Calculations on Ge4SSeTe2 (R3m, No. 160) (at a pressure of 4.5 GPa) with HISS yield a calculated E_g (direct) of 0.778 eV.
Calculations on Sc4P3Se (Pm-3m, No. 221) with DFT (PBEsol) yield a bulk modulus of 103 GPa.
With r2SCAN meta-GGA, we obtain for MgCd3S2Se2 (R3m) (on the lattice of MgPb3S2Se2) (remark: without LO-TO splitting) a top zone-centre optical mode of 269 cm-1.
Calculations on Sc2GeSe4 (C2/m) with r2SCAN meta-GGA yield a volume of 24.5 Å3/atom.
Calculations on YGa4ScN6 (P3m1, No. 156) with r2SCAN meta-GGA yield a hole effective mass m_h* harmonically averaged over directions of 0.636 m₀.
With r2SCAN+D3(BJ), we obtain for GaAl3N4 (Cm, No. 8) (-0.5% isotropic strain within the (001) plane) a calculated E_g (direct) of 4.171 eV. Experimentally, Al0.75Ga0.25N (alloy, wurtzite, P63mc) has a band gap of 5.25 eV (film, 300 K, deep-UV photoluminescence).
With r2SCAN+D3(BJ), we obtain for GaS (R3m, No. 160) a calculated band gap of 1.89 eV. Measurements on GaS (3-layer polytype, R3m) find a band gap of 2.53 eV (nanostructure, optical).
With r2SCAN meta-GGA, we obtain for Ga4AlAs5 (Imm2, No. 44) a formation enthalpy of -0.49 eV/atom.
Calculations on Ca2LaN2 (R-3m, No. 166) with RPA@r2SCAN yield a formation enthalpy of -0.98 eV/atom.
With DFT (PBEsol), we obtain for InGaAl3N5 (Imm2) (remark: doubtful) a hole effective mass m_h* harmonically averaged over directions of 0.640 m₀.
With HSEsol, we obtain for LiCuGa2Se3S (P1, No. 1) a hole effective mass m_h* harmonically averaged over directions of 0.456 m₀, a G_VRH of 26.97 GPa, a Young's modulus (Voigt–Reuss–Hill average) of 70.16 GPa, a maximum zone-centre vibrational frequency of the computational cell of 407.6 cm-1, an E_mix (ref. LiCuGa2Se4 and LiCuGa2S4, both I-4) of 3.179 meV atom⁻¹ and a ν_H of 0.300.
With HSE06 hybrid DFT, we obtain for ScNiPdIn (F-43m) a frequency of the lowest Γ-point optical mode (negative values denote imaginary frequencies) of 95.71 cm-1.
Calculations on Hf2VW (Fm-3m, No. 225) with PBEsol+SOC yield an electronic density of states near the Fermi level (within about 0.2 eV) of 1.284 states/eV per atom, a maximum local spin moment of 1.928 Bohr magnetons and a largest orbital moment magnitude on any atom of 0.128 Bohr magnetons.
Calculations on InGaAl2N4 (P-42m, No. 111) (+2% isotropic strain within the (001) plane) with vdW-DF yield a calculated E_g (direct) of 1.767 eV.
Calculations on Cs3RbTeHI (I4mm, No. 107) with DFT (PBEsol) yield an average ε_∞ of 3.682, a long-wavelength index of refraction (isotropic average) of 1.919 and a Δn (n_e − n_o) of -0.014.
With HSE06 hybrid DFT, we obtain for FeScF6 (R-3) (on the lattice of FeAuF6) a maximum local spin moment of 4.297 Bohr magnetons.
Calculations on Nb3VC2Si2 (Pm) with AM05 yield a calculated band gap of 0.00 eV.
Calculations on Cs3Br2I (P-3m1, No. 164) with DFT (PBEsol) yield an electron effective mass of 0.35 m₀.
With DFT (PBEsol), we obtain for CaSc2Rh3 (P4/mmm) (on the lattice of CaSc2Pt3) (remark: without LO-TO splitting) a top zone-centre optical mode of 275 cm-1.
Calculations on SrCuBiF (P4/nmm, No. 129) with HSEsol yield an electronic density of states near the Fermi level (within about 0.2 eV) of 0.175 states/eV per atom.
With HSE06+D3(BJ), we obtain for TaNbCSe2 (P3m1, No. 156) a volume of 16.1 Å3/atom.
Calculations on Cd3Te2Cl2 (I213) with PBEsol+D3 yield an electron effective mass of 0.17 m₀.
With OFR2, we obtain for body-centered tetragonal In a volume of 25.6 Å3/atom. Measurements on it find a volume of 26.14 Å³/atom (diffraction).
Calculations on BaAlGaPo4 (I222, No. 23) with r2SCAN+rVV10 yield a volume of 37.3 Å3/atom.